First-principles data

PtNiCu6 [P4/mmm, no. 123]
functional: PBE
lattice parameter along the a axis: 3.682 Å
c-axis lattice parameter: 7.277 Å
mass density: 10.69 g/cc
mean NN distance: 2.552 Å
shortest Cu–neighbor distance in the first coordination shell: 2.535 Å
longest Cu–neighbour distance in the first coordination sphere: 2.642 Å

Zr3NbC4 [R-3m, no. 166]
functional: r2SCAN
V/N: 12.6 Å^3/atom

iridium
functional: PBE
incompressibility: 349 GPa
observed: bulk modulus 360 GPa (fcc, 300 K, MgO pressure medium, to 35 GPa, XRD compression)

ordered Cd0.5Hg0.5Te [R3m, no. 160], -1% uniaxial strain along [1-100]
functional: PET-OMat-S (machine-learned potential)
V/N: 36.6 Å^3/atom

Li2PdO2 [C2/c, no. 15]
functional: MACE-MPA-0 (machine-learned potential)
E − E(Immm ordering): 265.5 meV atom⁻¹

tungsten disulphide, two-dimensional structure
functional: HSE06@PBE
calculated E_gap: 2.32 eV

PbMgSeTe [P3m1, no. 156]
functional: PBE
V/N: 37.6 Å^3/atom

FeCoNi2 [Pmm2, no. 25], +2.4% biaxial strain in the (010) plane, other dimensions held
functional: MEAM (force field)
elastic strain energy: 16.77 meV atom⁻¹
average in-plane stress (σxx + σyy)/2 (tensile > 0): 9.379 GPa

InBi3Te3 [R3m, no. 160], +3% biaxial strain in the (0001) plane, other dimensions held
functional: optB88-vdW
elastic strain energy: 7.804 meV atom⁻¹
average in-plane stress (σxx + σyy)/2 (tensile > 0): 1.416 GPa

orthorhombic lanthanum scandium oxide, +4.5% uniaxial strain along [100]
functional: HSE06
calculated E_gap: 5.74 eV
observed: unstrained LaScO3 (Pnma): band gap 6.0 eV (onset of optical conductivity)

NaBiZr2O6 [R3, no. 146], -2% biaxial strain in the (10-10) plane
functional: MACE-MPA-0+D3(BJ) (machine-learned potential)
V/N: 13.6 Å^3/atom

ZrGeSi [Fdd2, no. 43]
functional: PET-MAD-S 1.6 (machine-learned potential)
V/N: 17.5 Å^3/atom

NaPd4Sb2 [R-3m, no. 166]
functional: r2SCAN
V/N: 19.9 Å^3/atom

ferrous selenide [P6_3/mmc, no. 194], no spin
functional: revPBE
calculated E_gap: 0.00 eV

rock-salt lanthanum monosulphide
functional: CHGNet 0.3.0 (machine-learned potential)
incompressibility: 81 GPa
observed: bulk modulus 89 GPa

GeSnO3 [Pm-3m, no. 221]
functional: PBEsol
ΔHf: -1.06 eV per atom